Simulation summary

Crystal & Symmetry & Case & measured & Theory & Result \\
\hline
TaI$_2$ClF$_6$ & P2$_1$2$_1$2, no. 18 & - & - & rev-vdW-DF2 & density 3.88 g/cm3; formation energy with respect to competing phases 70 meV per atom \\
Bi2Mg2Te5 & P-3m1 & - & - & rev-vdW-DF2 & net magnetic moment μ 0.00 μ_B/atom \\
PbTlPd$_3$S$_2$ & R-3m, no. 166 & - & - & r2SCAN meta-GGA & current spin polarisation (positive for majority spin) 0.0 %; smallest unscreened plasma frequency for any polarisation direction 2.60 eV; max. eigenvalue of the ω$_p$ tensor 2.66 eV; ρλ product 23.5 10⁻¹⁶ Ω m²; resistivity–mean free path product along the most favorable axis 22.4 10⁻¹⁶ Ω m²; (ρλ)_max (worst axis) 26.1 10⁻¹⁶ Ω m² \\
NbCuO$_3$ & R3c, no. 161 & - & - & r2SCAN meta-GGA & static k value 190.5 \\
aluminum iodide & Pnma, no. 62 & - & - & r2SCAN+rVV10 & I EFG V$_{zz}$ 52.16 10²¹ V/m²; field-gradient asymmetry (V$_{xx}$ − V$_{yy}$)/V$_{zz}$ at the I nucleus 0.04; ¹²⁷I NQR frequency ν$_2$ (±3/2 ↔ ±5/2) 260.2 MHz \\
Ca2Zn2I & P63/mmc & - & - & r2SCAN+rVV10, from the Fermi surface & average Drude plasma frequency 3.62 eV \\
ScTlSe$_2$ & R-3m, no. 166 & - & - & r2SCAN+rVV10 & lowest optical phonon frequency 48 cm^-1; highest zone-centre phonon wavenumber with the longitudinal-optical (LO) correction 296 cm^-1 \\
SnPb$_3$Se$_3$I$_2$ & R3m, no. 160 & - & - & r2SCAN+rVV10, averaged at 300 K & average effective mass of holes 0.25 m_0 \\
potassium metatitanate & Cmcm, no. 63 & - & formation enthalpy -1610 kJ/mol & r2SCAN meta-GGA & E$_f$ -2.65 eV atom⁻¹ \\
LiGe & I4$_1$/amd, no. 141 & - & LiGe (I41/a): volume 17.23 Å³/atom (293 K, diffraction) & r2SCAN meta-GGA & V/N 15.8 Å3/atom \\
Rb$_2$KGe$_3$Cl$_9$ & #158 & - & - & HSE06 hybrid DFT & calculated direct gap E$_g$^dir 4.02 eV \\
ZnCu$_4$Sc & F-43m, no. 216 & - & - & DFT (PBE) & V/N 14.0 Å3/atom \\
tin monoxide & Cmcm, no. 63 & - & SnO (P4/nmm): formation enthalpy -286 kJ/mol, or -1.482 eV/atom (298 K) & r2SCAN+rVV10 & E$_f$ -1.36 eV atom⁻¹ \\
Zr$_2$CuSe$_4$ & Fd-3m, no. 227 & - & - & r2SCAN meta-GGA & net magnetic moment μ 0.00 μ_B/atom \\
CaBr$_2$·H$_2$O & Imm2, no. 44 & - & - & r2SCAN+rVV10 & V/N 17.3 Å3/atom \\
CuKTe & P6$_3$/mmc, no. 194 & gap: own, wavelength: 589, thickness: 500 & - & r2SCAN+rVV10 with independent particles and r2SCAN+rVV10's gap, at long wavelengths & index of refraction n(λ → ∞) at the independent-particle level 2.64; Δn(ω→0) in the IPA 0.644 \\